{"compound": "CrIBr2", "system": "2D form", "method": "WC", "magnetization M [μ_B/atom]": 0.8}
{"compound": "theta-Al2O3", "space_group": "C2/m", "system": "nitrogen-for-oxygen substitution (site 2 of 3), 5.56% N", "method": "HSE06@PBE", "remark": "doubtful", "calculated max. energy gap near EF [eV]": 3.546, "measured": "undoped Al2O3 (θ, C2/m): band gap 7.4 eV"}
{"compound": "GaBAsSb", "space_group": "R3m", "system": "(11-20) surface, 7.6 Å film", "method": "DFT (LDA)", "E_vac − E_CBM [eV]": 4.6}
{"compound": "V2CO2", "space_group": "I-4m2", "system": "2D form, 1 layer", "method": "PBE+D3(BJ)", "calculated VBM–CBM gap [eV]": 0.0}
{"compound": "Heusler MnNi2Sn(110) slab", "space_group": "Fm-3m", "system": "8.4 Å film", "method": "PET-OMat-S (machine-learned potential)", "surface energy γ [J/m²]": 1.3}
{"compound": "trigonal LiNbO3(11-20) slab", "system": "10.1 Å film", "method": "HSE06@PBE", "calculated direct band gap [eV]": 5.075, "measured": "bulk LiNbO3 (R3c): smallest direct gap 4.12 eV (optical absorption)"}
{"compound": "rutile HfO2(001) slab", "system": "4.8 Å film", "method": "DFT-r2SCAN", "E_vac − E_CBM [eV]": 1.8, "measured": "HfO2 (phase not stated): electron affinity 2.7 eV"}
{"compound": "Si3CSn2", "space_group": "P3m1", "system": "neutral silicon vacancy (next to 4 Si), 24-atom cell", "method": "DFT-PBEsol", "DOS near EF (about ±0.4 eV) [states/eV per atom]": 0.274}
{"compound": "ordered Mg0.25Cd0.75Te", "space_group": "P3m1", "system": "neutral tellurium vacancy (site 1 of 4), 32-atom cell, from the pure elements", "method": "PET-OMat-S (machine-learned potential)", "formation energy E_f [eV]": 2.5}
{"compound": "Sn3GeSi2N8", "space_group": "Pm", "method": "GLLB-SC", "electron effective mass m* [m_0]": 0.27}
{"compound": "hexagonal GeO2", "system": "neutral interstitial copper, 27-atom cell, Ge-rich", "method": "DFT-PBE", "remark": "doubtful: it includes the strain energy of another functional's geometry", "formation energy E_f [eV]": 2.6}
{"compound": "RuO2", "space_group": "Pa-3", "system": "chlorine-for-oxygen substitution, 1 in 16", "method": "SevenNet-0 (machine-learned potential)", "energy of substitution [eV]": 2.5}